Computed values

According to r2SCAN, beta-Sn has a bulk elastic modulus of 54 GPa. As measured, it has a bulk modulus of 58.2 GPa (cast).

According to HSE06, BeGeAsP (#9) has an a-axis lattice thermal conductivity at 300 K (BTE, HSE06) of 51.92 W/m·K, a lattice contribution to the thermal conductivity along b at 300 K (Boltzmann transport, HSE06 hybrid functional) of 50.37 W/m·K, a lattice thermal cond. κ_latt ∥ c (T = 300 K, HSE06, Boltzmann eq.) of 55.40 W/m·K, a phonon mean free path at which the normalized cumulative κL reaches 0.5 (BTE with HSE06, T = 300 K) of 467.1 nm, an average lattice thermal conductivity without isotope scattering at 300 K from the Boltzmann transport equation using HSE06 of 57.41 W/m·K and a Γ_4ph/Γ_total of heat-carrying modes (300 K, BTE, HSE06) of 5.3 %.

According to r2SCAN, K2SiAs2 (#72) has a r2SCAN-calculated ε_inf of 5.59.

At the r²SCAN+rVV10 level, monoclinic Li2SO4 shows a calculated E_gap of 6.90 eV.

At the r2SCAN level, Sc2TiO5 (Cmcm) shows a static dielectric constant κ of 21.4.

At the r2SCAN level, Y3AsSe2 (#71) shows a shear modulus G of 48 GPa and an elastic modulus (E) of 121 GPa.

According to r2SCAN, a Ni2B(1 1 1) slab (#140) (non-spin-polarized) has a surface energy σ of 2.59 J/m^2.

At the r²SCAN+rVV10 level, PtTe2 (P-3m1) shows a V/N of 25.0 Å³/atom. As measured, it has a volume of 24.43 Å³/atom (diffraction).

At the HSE06 level, zinc blende ZnPo (remark: without spin-orbit coupling) shows a calculated E_gap of 0.54 eV.

According to r²SCAN, with independent particles, Ba2ZnTeO6 (#225) (gap: own, wavelength: 747, pitch: 336, height: 374) has a real part of the film's complex refractive index at 747 nm of 2.16 and a k_film(747 nm) of 0.00.

According to r2SCAN, KMn4Se8 (R-3m) (remark: without scattering by electrons or spins; metallic, and in good metals electrons carry most of the heat; the lattice part leaves out scattering by electrons, so may be too high) has a r2SCAN-BTE κl ∥ a at 300 K of 2.71 W/m·K, a κph(300 K) parallel to b from the Peierls–Boltzmann equation at the r²SCAN level of 2.71 W/m·K, a c-axis lattice thermal conductivity at 300 K from the Boltzmann transport equation with r2SCAN of 0.22 W/m·K, an average lattice thermal conductivity κL at 300 K without isotope scattering (Boltzmann transport equation, r2SCAN) of 1.89 W/m·K and a r2SCAN-BTE phonon thermal conductivity at 300 K, maximised over all directions of 2.71 W/m·K.

At the HSE06 level, ilmenite-type MgGeO3 (R-3) shows a calculated minimum vertical gap between the valence and conduction bands of 6.08 eV and a calculated band gap with SOC of 5.94 eV. Experimentally, MgGeO3 (Pbca) has an optical gap of 5.68 eV (polycrystal, 295 K, diffuse reflectance).

According to r2SCAN, Mn2FeSi (#216) has a shear modulus G of 100 GPa and an elastic modulus (E) of 241 GPa.

According to HSE06, SrAgSF (#129) has a calculated minimum vertical gap between the valence and conduction bands of 2.28 eV, a ρ of 5.39 g/cc and an E_compound − E_competing phases of 5 meV per atom.

According to r²SCAN+rVV10, BiHg2I2 (#2) has a V/N of 36.0 Å³/atom.

At the r2SCAN level, a Sr3Rh8B6(1 1 3) slab (#69) shows a surface energy σ of 1.57 J/m^2.